First-principles data

When trigonal CGe$_2$Si$_5$ [P3m1, no. 156] is calculated with MACE-MPA-0 (machine-learned potential), the formation energy from the elements is 0.24 eV/atom.
When SbAs3Te6 [P21/m] (+3.6% biaxial strain in the (001) plane) is calculated with DFT-r2SCAN, the V/N is 33.4 Å³/atom.
When tarbuttite (HO$_5$PZn$_2$) is calculated with DFT-PBEsol, the V/N is 10.8 Å³/atom. When it is measured, the volume is 10.82 Å³/atom (diffraction).
We ran PET-OMat-S (machine-learned potential) on tetragonal CoSc$_3$Zn$_2$ [P4/mmm, no. 123] and found that its incompressibility is 82 GPa.
When La2CoSiGe [Cm] (-2.4% uniaxial strain along [100], other dimensions held) is calculated with N12, the density of states within about 0.2 eV of the Fermi energy is 0.827 states/eV per atom.
When Ti3VS6Se2 [P3m1] is calculated with HSEsol, the calculated E$_g$ is 0.00 eV.
We ran MS0 on trigonal BaPtS$_6$Te [P-31m, no. 162] and found that its density of states within about 0.4 eV of the Fermi energy is 0.623 states/eV per atom and its ΔE relative to the P312 configuration is 110.3 meV/atom.
When BaSr2Ti3O9 [P-3m1] (+0.8% uniaxial strain along [11-20]) is calculated with PBEsol+U, the calculated E$_g$^dir is 2.327 eV.
When stibnite Sb2S3 [Pnma] (-1.5% uniaxial strain along [001]) is calculated with r2SCAN+D3(BJ), the cell parameter a is 11.49 Å, the b is 3.848 Å, the lattice parameter c is 10.99 Å, the crystal density is 4.647 g/cm^3, the average nearest-neighbor distance is 2.512 Å and the shortest Sb nearest-neighbour distance is 2.471 Å. In experiments on Sb2S3 (Pnma), a = 11.282, b = 3.83, c = 11.225 Å (diffraction, on the paper's own axes). In experiments on unstrained Sb2S3 (Pnma), the density is 4.6 g/cm³ (293 K).
When rhombohedral Hg$_2$SSe$_3$Zn$_2$ [R3m, no. 160] is calculated with DFT-HSE06, the calculated E$_g$ is 0.59 eV.
We ran PET-OMAD-S (machine-learned potential) on rhombohedral AuMg$_4$PtRh$_2$ [R-3m, no. 166] (+1% biaxial strain in the (0001) plane) and found that its strain-induced change in total energy is 2.351 meV/atom and its ⟨σ$_∥$⟩ (tension positive) is 2.442 GPa.
When orthorhombic AlCd$_5$Ir$_6$ [Immm, no. 71] is calculated with DFT-r2SCAN, the V/N is 16.1 Å³/atom.
When hematite (Fe$_2$O$_3$) is calculated with DFT (LDA), the magnetization M is 1.36 Bohr magnetons per atom. When it is measured, the saturation moment per atom is 0.002 μB (α (hematite), in a saturating field, along perpendicular to [111], weak ferromagnetic moment of canted antiferromagnet).
When rhombohedral CdCl$_6$Ti [R-3, no. 148] is calculated with DFT-r2SCAN, the strong-absorption edge at α = 10 × 10⁴ cm⁻¹ is 2.411 eV, the reflectance at 589 nm is 21.56 %, the index of refraction at 589 nm is 2.734, the k at 589 nm is 0.004, the index of refraction at 193 nm is 1.385 and the k at 193 nm is 1.063.
We ran SevenNet-0 (machine-learned potential) on rhombohedral CaCl$_6$Cu [R-3, no. 148] and found that its formation energy from the elements is -1.01 eV/atom.
We ran PET-OMAD-S (machine-learned potential) on tetragonal BaGe$_2$PdSi [I4mm, no. 107] and found that its second-order elastic constant C$_{44}$ is 52.87 GPa, its Poisson's ratio (Voigt–Reuss–Hill average) is 0.272, its polycrystalline longitudinal sound velocity is 4.422 km/s, its polycrystalline shear wave velocity is 2.474 km/s and its Debye temperature from elastic constants is 299.6 K.
When orthorhombic CaCe$_3$Se$_4$ [Cmmm, no. 65] is calculated with DFT-PBEsol, the V/N is 25.1 Å³/atom.
When Cu3PSe4 [Pmn21] (+2% uniaxial strain along [100]) is calculated with DFT-PBEsol, the V/N is 20.2 Å³/atom. As measured, unstrained Cu3PSe4 (Pmn21) has a volume of 20.45 Å³/atom (diffraction).
We ran WC on monoclinic O$_3$SbSr [C2/m, no. 12] and found that its calculated E$_g$ is 0.98 eV.
We ran DFT-r2SCAN on rhombohedral Pb$_4$Se$_5$Sn [R-3m, no. 166] (-2.4% uniaxial strain along [1-100]) and found that its strain-induced change in total energy is 3.123 meV/atom and its σ$_{uniaxial}$ (tensile > 0) is -1.392 GPa.
When tetragonal AgIr$_5$ [P4/mmm, no. 123] is calculated with LAK, the V/N is 15.4 Å³/atom.
When Sc2MnZrO6 [R3] is calculated with DFT-r2SCAN, the electron effective mass m* is 1.95 m0.
We ran HLE17 on rhombohedral Cs$_4$CuRbSb$_2$ [R-3m, no. 166] and found that its calculated E$_g$ is 1.21 eV.
We ran MS0 on Ni7AlGe2 [I4/mmm] and found that its density of states within about 0.2 eV of the Fermi energy is 0.560 states/eV per atom.
When monoclinic C$_8$H$_6$N$_2$S$_6$ [P2$_1$/c, no. 14] (at 0.5 GPa) is calculated with rVV10, the calculated E$_g$ is 0.39 eV.
We ran AM05 on tetragonal BiIn$_2$Ni$_5$ [I4/mmm, no. 139] and found that its density of states within about 0.2 eV of the Fermi energy is 0.720 states/eV per atom.
When Ti2Cu3Ag3 [Pmm2] (-1.2% biaxial strain in the (001) plane) is calculated with MACE-MPA-0 (machine-learned potential), the V/N is 15.1 Å³/atom.
We ran DFT-PBEsol on monoclinic Li$_2$Se$_3$Si [Cc, no. 9] and found that its incompressibility is 30 GPa.
When anti-CdCl2-type Cs$_2$O [R-3m, no. 166] (+3% biaxial strain in the (0001) plane, other dimensions held) is calculated with PBE0@PBE, the calculated E$_g$^dir is 3.462 eV. In experiments on unstrained Cs2O (R-3m), the smallest direct gap is 2.2 eV (powder, 4.2 K, optical absorption).
When triclinic C$_{16}$H$_{12}$N$_8$S$_2$ [P-1, no. 2] is calculated with r2SCAN+D3(BJ), the V/N is 10.1 Å³/atom. As measured, it has a volume of 10.72 Å³/atom (153 K, diffraction).
When tetragonal AgCuHgSnTe$_4$ [I-4, no. 82] (+2.25% biaxial strain in the (001) plane) is calculated with DFT-PBEsol, the V/N is 31.9 Å³/atom.
When antifluorite ORb$_2$ is calculated with DSH+SOC, the calculated E$_g$ is 4.36 eV.